Calculated properties

| formula | symmetry | case | theory | remark | result | measured |
|---|---|---|---|---|---|---|
| monoclinic calcium tungsten oxide (Ca2WO5) | #5 | - | LDA | doubtful: it includes the strain energy of another functional's geometry | heat of formation -3.05 eV/atom | - |
| orthorhombic cobalt aluminum indium germanide (Co4AlIn2Ge) | #47 | +4.5% biaxial strain in the (001) plane | r²SCAN+rVV10 | - | density of states within about 0.2 eV of the Fermi energy 0.485 states/eV per atom; spin polarization ratio near the Fermi energy -12.87 %; maximum atom-resolved spin moment 1.007 Bohr magnetons; energy difference ΔE with respect to the unstrained lattice 41.49 meV atom⁻¹; avg. in-plane stress (+ = tension) 9.955 GPa | - |
| orthorhombic potassium thallium chloride (K2TlCl3) | #71 | +0.5% biaxial strain in the (100) plane | HSE06 | - | a 4.504 angstrom; length of lattice vector b 6.432 angstrom; c lattice constant 13.68 angstrom; calculated density 3.259 g cm⁻³; mean NN distance 3.179 angstrom; minimum first-shell distance around Tl 3.216 angstrom | - |
| ZrNb2CN2 | I4/mmm | - | PBEsol | - | density of states within about 0.2 eV of the Fermi energy 0.422 states/eV per atom; polycrystalline shear modulus in the Voigt-Reuss-Hill approximation 162.6 GPa; Young's modulus (Voigt–Reuss–Hill average) 411.8 GPa; elastic tensor component C11 493.6 GPa; elastic tensor component C12 264.9 GPa; elastic tensor component C13 111.3 GPa | - |
| MoIr | P4/mmm | - | optPBE-vdW | - | V/N 15.2 A^3/atom | MoIr (Pmma): volume 14.64 Å³/atom (diffraction) |
| monoclinic Ge1 K1 Mg3 P4 Rb1 | #3 | +1.2% uniaxial strain along [001] | LDA | - | energy difference ΔE with respect to the unstrained lattice 0.328 meV atom⁻¹; applied uniaxial stress (σ > 0 for tension) 0.356 GPa | - |
| tetragonal Zr-Ag-Sn compound ZrAgSn | #107 | on the lattice of ZrAgAl | LDA | - | density of states within about 0.2 eV of the Fermi energy 0.510 states/eV per atom; Fermi velocity averaged over the Fermi surface 4.845 10⁵ m/s | - |
| monoclinic Al1 As4 B1 Ga1 In1 | #6 | at 3 GPa | PBEsol | - | V/N 20.7 A^3/atom | - |
| monoclinic indium tantalum selenide (InTaSe4) | #13 | +1% uniaxial strain along [100] | r2SCAN | - | density of states within about 0.4 eV of the Fermi energy 0.125 states/eV per atom; energy difference ΔE with respect to the unstrained lattice 0.404 meV atom⁻¹; applied uniaxial stress (σ > 0 for tension) 0.567 GPa | - |
| monoclinic strontium lutetium tungsten oxide (Sr2LuWO6) | #12 | - | PET-OMAD-S (machine-learned potential) | - | V/N 13.5 A^3/atom | - |
| rhombohedral strontium iodide (SrI2) | #166 | - | DSH | - | theoretical minimum direct band gap 6.079 eV | - |
| monoclinic B1 S3 Y1 | #12 | +1.5% biaxial strain in the (001) plane | vdW-DF2 | - | V/N 20.0 A^3/atom | - |